First-principles data

OsCu5 (space group Cmmm) / MACE-MPA-0 (machine-learned potential) (remark: without LO-TO splitting) / highest optical phonon frequency at Γ: 226 cm-1
Y$_{6}$Cr$_{2}$InN$_{3}$ (space group C2/m) / PBEsol+DMFT (remark: not the ground state) / largest long-lived d-shell local moment in the paramagnetic state: 4.608 μ_B / maximum equal-time d-shell moment: 4.659 μ_B
IrPdCuGa (space group F-43m), biaxially strained by -2% in the (001) plane / SOGGA / mean atomic volume: 13.1 Å³ per atom
ScAs$_{3}$S$_{6}$ (space group R3m), in the ScAs$_{3}$Se$_{6}$ lattice / rVV10 / lowest optical phonon frequency at Γ (imaginary shown as negative): -123.8 cm-1
Ge2Se3 (space group R-3m) / rVV10 (remark: without LO-TO splitting) / highest optical phonon frequency at Γ: 228 cm-1
ZnHg3S4 (space group Amm2) / DFT (LDA) (remark: without LO-TO splitting) / highest optical phonon frequency at Γ: 313 cm-1
beta-Bi$_{2}$Ti$_{4}$O$_{11}$, uniaxial strain ∥ [010]: -1% / DFT-HSE06 / lowest optical phonon frequency at Γ (imaginary shown as negative): -53.70 cm-1
HfLu2Au (space group P4/mmm) / r2SCAN+SOC / electronic DOS in a window of about ±0.2 eV centered on the Fermi energy: 0.830 states/eV per atom / average v$_{F}$: 3.372 10⁵ m/s
LaAuGe$_{2}$ (space group R-3m) / DFT-HSE06 / elastic tensor component C$_{13}$: 65.55 GPa / elastic tensor component C$_{33}$: 106.3 GPa / elastic tensor component C$_{44}$: 33.56 GPa / ν (Hill average): 0.346 / isotropic aggregate V$_{P}$: 3.760 km s⁻¹ / transverse elastic wave velocity in the polycrystal: 1.823 km s⁻¹
Fr2CuAgTiSe4 (space group C222) / TM / computed VBM–CBM gap: 1.36 eV
Zr$_{3}$Ru (space group Immm) / optB86b-vdW / computed VBM–CBM gap: 0.00 eV
Y$_{2}$C electride / DFT-PBEsol (remark: without LO-TO splitting) / highest optical phonon frequency at Γ: 396 cm-1
MnCo$_{2}$Pd (space group P4mm) / AM05 / magnetic moment: 1.82 μ_B/atom
SrZn2AgGa (space group I4mm) / DFT-r2SCAN / density: 6.269 g/cm³ / mean NN distance: 2.732 Å / unit-cell edge length a: 4.418 Å / c: 10.75 Å / average distance from the Ag site to its 5 nearest neighbors: 2.649 Å
Sc$_{2}$Si$_{2}$O$_{7}$ (space group P2$_{1}$/c), in the Y$_{2}$Si$_{2}$O$_{7}$ lattice / DFT-r2SCAN / static k value: 19.2
Mg$_{2}$YSbO$_{6}$ (space group R-3) / DFT-PBEsol / static k value: 11.8
CdHg$_{3}$ZnTe$_{5}$ (space group R3m) / PET-OMat-S (machine-learned potential) / elastic tensor component C$_{44}$: 13.43 GPa / ν (Hill average): 0.303 / isotropic aggregate V$_{P}$: 2.835 km s⁻¹ / transverse elastic wave velocity in the polycrystal: 1.507 km s⁻¹ / elastic-constant Debye temperature T$_{D}$: 152.8 K
Ru$_{2}$O$_{5}$ (space group C2/m) / PET-OMat-S (machine-learned potential) (remark: without LO-TO splitting) / highest optical phonon frequency at Γ: 766 cm-1
Cs2MgC2O6 (space group R-3m) / DFT-PBEsol (remark: doubtful: it relaxed to a cell whose proportions differ from the given one's by over 8%; without LO-TO splitting) / highest optical phonon frequency at Γ: 1409 cm-1
SiC (space group P-6m2) / GW (G₀W₀@r2SCAN) / computed VBM–CBM gap: 2.65 eV [experiment: SiC (6H, P63mc): band gap 3.0 eV (UV-Vis-NIR transmission)]
Fe$_{2}$IrAu (space group C2/m) / DFT-r2SCAN / mean atomic volume: 14.1 Å³ per atom
CsTaOBrF$_{3}$ (space group P1) / HSE06+D3(BJ) / elastic-constant Debye temperature T$_{D}$: 146.9 K
Al$_{3}$As$_{2}$Sb (space group P3m1), biaxially strained by +1% in the (0001) plane / DFT-r2SCAN / lowest optical phonon frequency at Γ (imaginary shown as negative): 57.94 cm-1 / lattice thermal conductivity at 300 K, averaged over x, y and z: 45.06 W m⁻¹ K⁻¹ / lattice thermal conductivity perpendicular to the c axis at 300 K: 51.03 W m⁻¹ K⁻¹ / κ$_{L}$ along the c axis at 300 K: 33.12 W m⁻¹ K⁻¹ / direction-averaged lattice contribution to the thermal conductivity at 300 K with every element isotopically pure: 45.90 W m⁻¹ K⁻¹
NiGaAs (space group F-43m) / r2SCAN+rVV10 / electronic DOS in a window of about ±0.2 eV centered on the Fermi energy: 0.308 states/eV per atom / average v$_{F}$: 6.973 10⁵ m/s / ħω_p (directional average): 5.147 eV / mean ρ$_{0}$ × λ over crystal directions: 13.56 10⁻¹⁶ Ω m²
AuCu$_{4}$Sn (space group F-43m) / HSEsol / electronic DOS in a window of about ±0.2 eV centered on the Fermi energy: 0.303 states/eV per atom
MgInAlSe$_{2}$S$_{2}$ (space group C2) / optB88-vdW / harmonic average of the effective mass of holes over crystal directions: 1.131 m₀
La$_{2}$AlPtGe$_{2}$ (space group Pc) / optB86b-vdW / electronic DOS in a window of about ±0.4 eV centered on the Fermi energy: 0.612 states/eV per atom
K3H2Cl (space group P-3m1) / DFT-r2SCAN (remark: without LO-TO splitting) / highest optical phonon frequency at Γ: 737 cm-1
CsRb3Se2 (space group P-4m2) / DFT-PBEsol / lowest optical phonon frequency at Γ (imaginary shown as negative): 43.61 cm-1 / average high-frequency dielectric constant: 3.481 / static refractive index n(0) averaged over directions: 1.866
Mg$_{4}$Si$_{3}$GeN$_{8}$ (space group P1), uniaxial strain ∥ [010]: +1.2% / DFT-r2SCAN / static k value: 8.5
ordered Sc$_{0.5}$In$_{0.5}$N (space group I4$_{1}$/amd), external pressure of 7.5 GPa / PET-MAD-S 1.6 (machine-learned potential) / mean atomic volume: 11.5 Å³ per atom
Ge₂MoSi₂Ta (space group C2/m) / DFT-r2SCAN / mean atomic volume: 14.7 Å³ per atom